Pb4SnSe5 (No. 71) by PET-OMat-S (machine-learned potential) (remark: without LO-TO splitting) => maximum zone-center phonon frequency (no LO-TO splitting) 140 cm-1; vs experiment: Pb0.8Sn0.2Se (alloy, Fm-3m): highest zone-centre phonon 49 cm⁻¹ (film, 300 K, infrared reflectance)
Pd2Sn3 (P63/mmc) by PET-OMat-S (machine-learned potential) (remark: without LO-TO splitting) => maximum zone-center phonon frequency (no LO-TO splitting) 165 cm-1
HfTaMn2 (No. 123) by MACE-MPA-0 (machine-learned potential) (remark: without LO-TO splitting) => maximum zone-center phonon frequency (no LO-TO splitting) 249 cm-1
AuSnSb2 (I-42d) by GGA-PBEsol (remark: without LO-TO splitting) => maximum zone-center phonon frequency (no LO-TO splitting) 169 cm-1
ScPdAuAg (No. 119) by PET-MAD-S 1.6 (machine-learned potential) (remark: doubtful: it relaxed to a cell whose proportions differ from the given one's by over 8%; without LO-TO splitting) => maximum zone-center phonon frequency (no LO-TO splitting) 209 cm-1
PtSnTe (No. 29) by PET-OMAD-S (machine-learned potential) (remark: without LO-TO splitting) => maximum zone-center phonon frequency (no LO-TO splitting) 182 cm-1
Ta3WMo2 (No. 123) by EAM (force field) (remark: without LO-TO splitting) => maximum zone-center phonon frequency (no LO-TO splitting) 210 cm-1
BaAuGe2 (No. 63) by PET-MAD-S 1.6 (machine-learned potential) (remark: without LO-TO splitting) => maximum zone-center phonon frequency (no LO-TO splitting) 205 cm-1